Computed values

Q: What does PBE give for an orthorhombic SrSnS$_3$(010) slab in Pnma, no. 62 (5.8 Å film)?
A: The ionization potential is 6.1 eV.

Q: What does PBE give for a (100) slab of rutile (TiO$_2$) (7.0 Å film)?
A: The ionization potential is 7.8 eV.
Measurements on TiO2 (P42/mnm) find an ionisation energy of 8 eV ((110) face).

Task: estimate the PBE result for a rutile-type ZrO$_2$(001) slab (6.5 Å film).
Answer: ionization potential 6.5 eV

Q: What does PBE give for a 2D form of monoclinic SnPtS$_4$ in P2/m, no. 10 (1 layer)?
A: The ionization potential is 6.1 eV.

Q: What does PBEsol give for the (001) surface of monoclinic HfO2 in P21/c (5.2 Å film)?
A: The ionization potential is 7.2 eV.

Q: What does rSCAN give for the (11-20) surface of Al2PSb in R3m (6.2 Å film)?
A: The ionization potential is 5.3 eV.

Q: What does PBE give for a sheet of GeCrTe3?
A: The ionization potential is 4.9 eV.

Task: estimate the PBE result for a monoclinic TiVO$_4$(010) slab in Pc, no. 7 (9.1 Å film).
Answer: ionization potential 5.3 eV

Task: estimate the PBEsol+D3(BJ) result for a 2D form of monoclinic Bi$_2$Sb$_4$Se$_3$Te$_6$ in C2/m, no. 12 (1 layer).
Answer: ionization potential 5.0 eV

Task: estimate the HSE06 result for a two-dimensional crystal of BiIr₂NbS₈ (bismuth iridium niobium sulfide) in Pmn2₁, no. 31 (2L).
Answer: ionization potential 6.1 eV

Q: What does HSE06 give for a zinc blende BP(110) slab (9.5 Å film)?
A: The ionization potential is 6.1 eV.

Q: What does PBEsol give for a rhombohedral YAlO$_3$(11$\bar{2}$0) slab in R$\bar{3}$c, no. 167 (10.5 Å film)?
A: The ionization potential is 6.6 eV.